First-principles data

- MoFe5 (C2/m): PBEsol+DMFT max. long-lived d moment (PM state) 1.635 μ_B, max. instantaneous d moment 2.281 μ_B
- M'-type yttrium orthotantalate, +2% biaxial strain parallel to (100): CHGNet 0.3.0 (machine-learned potential) volume 13 Å³/atom [measured: unstrained YTaO4 (P2/c): volume = 12.25 Å³/atom (diffraction)]
- vanadium diboride (#166), -1.6% uniaxial strain parallel to [0001]: DFT-HSE06 density of electronic states g(E) within roughly 0.2 eV on either side of the Fermi level 0.121 states/eV per atom, energy difference ΔE with respect to the unstrained lattice 3.999 meV/atom, σ_uniaxial (tensile > 0) -10.37 GPa
- Sr₂Pd₃In (#166), in the Ca₂Pd₃In lattice: DFT-PBEsol density of electronic states g(E) within roughly 0.2 eV on either side of the Fermi level 0.417 states/eV per atom
- dibarium silicate (#70): SCAN+rVV10 volume 17 Å³/atom [measured: Ba2SiO4 (Pnma): volume = 15.84 Å³/atom (diffraction)]
- Cu₂Pb₃Se₂Te₃ (#160): DFT-PBEsol min. optical phonon freq. at Γ (imag. as negative) -28.81 1/cm
- In₃As₂Sb (#31): DFT-r2SCAN volume 31 Å³/atom
- BaCa2S3 (Immm): DFT-PBEsol (remark: without LO-TO splitting) top zone-centre optical mode 252 1/cm
- SrLa₂S₂F₄ (#139), -1% biaxial strain parallel to (001): DFT-r2SCAN volume 18 Å³/atom
- Mg2ZnCu2O5 (Imm2), on the lattice of Mg2ZnCd2O5: PBEsol+DMFT calculated energy gap 3.3 eV
- In3AlAsSb3 (R3m): MACE-MPA-0 (machine-learned potential) bulk modulus K 45 GPa
- Nb₂Se₅ (#15): DFT-r2SCAN volume 25 Å³/atom
- SrPbP (#129), at a pressure of 4.5 GPa: DFT-PBEsol density of electronic states g(E) within roughly 0.2 eV on either side of the Fermi level 0.243 states/eV per atom
- Al₂B₅N₆P (#160), +1.5% biaxial strain parallel to (0001): DFT-HSE06 calculated energy gap 0.6 eV
- strontium orthoplumbate (#64): DFT-PBEsol relative permittivity ε_r (electronic contribution, averaged over directions) 4.739, n_avg (long-wavelength limit, mean over directions) 2.177
- Ir₅Pt₃ (#123): DFT-HSE06 calculated energy gap 0.0 eV
- TaNb₂V₂N₅ (#156): DFT-r2SCAN volume 10 Å³/atom
- Nb2Co (I4/mcm), -1.5% biaxial strain in the (110) plane: DFT-r2SCAN volume 15 Å³/atom
- InGaZnO4 (R3m): SOGGA11 volume 12 Å³/atom
- ZnNbPt₂ (#123): r2SCAN-L (remark: doubtful) average Fermi velocity 5.865 10⁵ m/s
- Zn₃CdAs₄P₄ (#1): r2SCAN+rVV10 CBM effective mass 0.24 mₑ
- Li7P (Fm-3m): DFT-PBEsol min. optical phonon freq. at Γ (imag. as negative) -66.23 1/cm
- TlHSnF6 (P1): DFT-r2SCAN calculated minimum direct band gap 4.775 eV
- Y₃Sc₂In₂N₇ (#166): DFT-PBEsol (remark: doubtful) total (electronic + ionic) dielectric constant 56
- Ti2FeIr2PdAl2 (P-4m2), -1% biaxial strain in the (001) plane: SevenNet-l3i5 (machine-learned potential) min. optical phonon freq. at Γ (imag. as negative) 39.05 1/cm
- SrPtWO₆ (#149): DFT-r2SCAN volume 14 Å³/atom
- Bi₃GaO (#221): DFT-HSE06 density of electronic states g(E) within roughly 0.2 eV on either side of the Fermi level 0.783 states/eV per atom
- TaV₂MoO₆ (#146), at a pressure of 5 GPa: DFT-PBEsol (remark: doubtful: it relaxed to a cell whose proportions differ from the given one's by over 8%) calculated energy gap 0.0 eV
- Pt₅Mg (#123), in the Pt₅Ag lattice: DFT-PBEsol (remark: without LO-TO splitting) top zone-centre optical mode 288 1/cm
- AuRhTe₂ (#166): optB88-vdW ΔE_f -0.2 eV per atom
- Pb3SnSe3Te (R3m), -1% biaxial strain in the (0001) plane: PET-OMat-S (machine-learned potential) volume 31 Å³/atom
- HgCd₃ZnTe₅ (#160): DFT-PBEsol (remark: doubtful: the gap is so narrow that the bands may be inverted) hole effective mass m_h* harmonically averaged over directions 0.068 mₑ